compound, symmetry, case, method, calculated electronic band gap [eV], observed
La2NiS, "Cmcm, #63", -, r2SCAN, 0.00, -
3R-WS2, R3m, "sheet, 2 layers", HSE06+D3(BJ), 1.90, "WS2 (R3m): band gap 2.56 eV (film, 1 layer, UPS and inverse photoemission)"
Mo3WOs2Te8, P1, -, CAM-B3LYP, 3.11, -
TaPd2, Immm, -, r²SCAN-L, 0.00, -